Computed values

formula  symmetry  system  theory  calculated direct band gap [eV]  experiment
Al2NP  R3m  (11-20) surface, 5.2 Å film  PBE+D3(BJ)  0.798  -
ordered Sn0.5Ge0.5O2  P2_1/c  -  HSE06  2.898  -
SiSe2  I-42d  (110) surface, 6.3 Å film  LDA  1.791  -
monoclinic InSe  C2/m  -  HSE06@PBE  1.568  InSe (hexagonal layered): smallest direct gap 1.4 eV
rutile-type MgF2(001) surface  -  film 7.7 angstroms in thickness  PBE0@PBE  8.875  bulk MgF2 (P42/mnm): band gap 12.2 eV
hexagonal Na3Sb  P63/mmc  (0001) surface, 4.7 Å film  HSE06  1.110  Na3Sb (hexagonal, Na3As type, P63/mmc): band gap 1.1 eV (n-type)
GeSi2  C2/c  -  HSE06@PBE  1.038  -
Pb6S5Se(100) surface  C2/m  film 6.4 angstroms in thickness  HSE06  0.935  -
zinc-blende InSb  F-43m  (110) surface, 9.3 Å film  LDA  0.760  bulk InSb (ZnS type, F-43m): band gap 0.17 eV (298 K)
AgInTe2  I-42d  -  AM05  0.194  smallest direct gap 1.12 eV (300 K, absorption)
zinc-blende ScN  F-43m  (110) surface, 5.1 Å film  HSE06  2.356  bulk ScN (rock-salt, Fm-3m): smallest direct gap 2.1 eV
cubic diamond (C)  -  -  HSE06@PBE  6.945  smallest direct gap 7.0 eV (diamond, approximate, optical spectrum threshold)
CuPt-ordered GaP0.5As0.5(11-20) surface  -  film 8.0 angstroms in thickness  PBE  1.502  GaP0.5As0.5 (alloy, F-43m): smallest direct gap 2.04 eV (polycrystal, 1e+17 carriers per cm³, 300 K, electroreflectance)
BiSb3Se3Te3  Cm  two-dimensional (2D) nanosheet, N = 2 layers  HSE06@PBE  0.700  -
1T-SnSSe  -  two-dimensional (2D) nanosheet, N = 3 layers  PBE+D3(BJ)  1.015  -
O3I  P-1  two-dimensional (2D) nanosheet, thickness 1 layer  PBE+D3(BJ)  1.963  -
BN  P-6m2  -  HSE06  5.811  BN (hexagonal (h-BN), P63/mmc): smallest direct gap 6.4 eV (film, 300 K, photocurrent spectroscopy)
ordered Hf0.5Ti0.5O2  C2  -  HSEsol  4.308  -
ordered GeS0.2Te0.8(010) surface  Cm  film 8.3 angstroms in thickness  HSE06  1.356  -
ordered Sn0.5Ge0.5Se  Pmc2_1  -  HSE06@PBE  1.432  -
LiZnP  -  (110) film, about 14 Å thick, with In for the outermost Li  PBE  0.947  -
La2S3  Pnma  -  HSE06@PBE  1.724  La2S3 (γ, Th3P4-defect structure, I-43d): optical gap 2.9 eV
berndtite (SnS2)  P-3m1  -  HSE06@PBE  2.606  smallest direct gap 2.88 eV (optical measurement)
ZrS2  Pca21  -  HSE06  2.020  -
InGa4AlN6  Cm  -  PBE0@PBE  3.562  -
Sb2Te3  R-3m  two-dimensional (2D) nanosheet, N = 3 layers  HSE06  0.414  -
Al5InAs6(010) surface  Cm  film 6.1 angstroms in thickness  PBE  0.417  -
wurtzite AlP  P63mc  (11-20) surface, 5.8 Å film  r2SCAN+D3(BJ)  1.820  bulk AlP (zincblende, F-43m): smallest direct gap 3.62 eV (300 K, excitonic gap, photoluminescence)
Ag3Cl2Br  Immm  (100) surface, 8.0 Å film  PBE  1.179  -
HfO2  -  (001) surface slab, thickness ≈ 10 Å, Se substituted for the outermost O  HSE06@PBE  3.405  -
monoclinic Ga2O3(100) surface  -  film 11.9 angstroms in thickness  LDA  2.091  bulk Ga2O3 (β, C2/m): smallest direct gap 4.9 eV (ARPES)
MgV2O6(110) surface  C2/m  film 9.8 angstroms in thickness  PBEsol  2.505  -